Formula, Symmetry, Case, Functional, Remark, Result, lab value
Sn₂CO₆, #21, -, GGA-PBEsol, doubtful, directionally averaged hole effective mass (harmonic mean) 4.787 m_e, -
NaLiI6O16, P-4, -, GGA-PBE, doubtful, directionally averaged hole effective mass (harmonic mean) 3.512 m_e, -
CsPtNiF₆, #74, -, PBE+U, -, lattice parameter along the a axis 7.288 angstrom; length of lattice vector b 8.254 angstrom; cell parameter along the c axis 10.32 angstrom, -
B1 InN, -, "[110], [001] shear strain component = +2.25%", GGA-PBEsol, -, mean nearest-neighbor separation 2.320 angstrom; shortest center-to-vertex distance in the N coordination polyhedron 2.320 angstrom; d_max from N to its first coordination shell 2.320 angstrom, -
InGa2AlO6, R3, "+3% uniaxial strain along [0001], other dimensions held", r2SCAN meta-GGA, -, electron effective mass 0.26 m_e, -
ilmenite ZnSnO₃, -, -, r2SCAN meta-GGA, -, E_f -1.7 eV atom⁻¹, -
rhombohedral KNbO₃, #160, -, MACE-MPA-0 (machine-learned potential), -, E_f -2.6 eV atom⁻¹, "KNbO3 (orthorhombic perovskite, Amm2): formation enthalpy = -1336 kJ/mol (powder, 298 K, oxide melt solution calorimetry with thermochemical cycle)"
HgCd₃S₃Se, #156, at the lattice parameters of HgZn₃S₃Se, GGA-PBEsol, -, calculated smallest direct gap 0.571 eV, -